{"formula": "PdIrF8", "sg": "Imm2, No. 44", "xc": "PBE", "highest magnetic moment on any atom [μB]": 0.69, "saturation magnetisation μ_0M_s [T]": 0.00}
{"formula": "lanthanum nickel manganese oxide", "sg": "Pmma, No. 51", "xc": "r²SCAN", "D_calc [g cm⁻³]": 7.00, "energy relative to the most stable decomposition products [meV per atom]": 28, "cohesive energy per atom [eV/atom]": 6.09}
{"formula": "titanium(III) phosphide", "sg": "P63/mmc, No. 194", "xc": "PBE", "E_f [eV/atom]": -1.2, "expt.": "formation enthalpy = -282.8 kJ/mol (298 K, relative to red phosphorus)"}
{"formula": "Mn2TiRuO6", "sg": "R3, No. 146", "xc": "HSE06", "bandgap calculated with the HSE06 hybrid functional [eV]": 1.27}
{"formula": "NiMnSb2O6", "sg": "R3, No. 146", "xc": "PBE", "D_calc [g cm⁻³]": 6.16, "energy relative to the most stable decomposition products [meV per atom]": 127, "cohesive energy per atom [eV/atom]": 4.47}
{"formula": "Tl2BrCl", "sg": "Fm-3m", "xc": "r²SCAN", "D_calc [g cm⁻³]": 7.22, "energy relative to the most stable decomposition products [meV per atom]": 9, "cohesive energy per atom [eV/atom]": 2.77}
{"formula": "NiTa2Se7", "sg": "C2/m, No. 12", "xc": "r²SCAN", "E_f [eV/atom]": -0.6}
{"formula": "CrWF6", "sg": "R-3", "xc": "r2SCAN+rVV10 fit to orders, Monte Carlo", "Curie temperature from energy mapping [K]": 111}
{"formula": "W3Si4N9", "sg": "P-6m2, No. 187", "xc": "PBE", "E_f [eV/atom]": -0.8}
{"formula": "manganous oxide", "sg": "I-43d, No. 220", "xc": "r2SCAN+U", "D_calc [g cm⁻³]": 4.66, "expt.": "MnO (Fm-3m): density = 5.37 g/cm³ (296 K)"}
{"formula": "sodium dihydrogen orthophosphate", "sg": "Fdd2, No. 43", "xc": "PBE0", "volume [Å³ per atom]": 10, "expt.": "NaH2PO4 (P21/c): volume = 11.51 Å³/atom (diffraction)"}
{"formula": "RaBa2Sb2", "sg": "P-3m1, No. 164", "case": "temperature: 300, doping: 20", "xc": "r2SCAN's bands with HSE06's correction to the gap (with spin-orbit coupling)", "calculated band gap (+) or band overlap (−) with spin–orbit coupling [eV]": 0.68}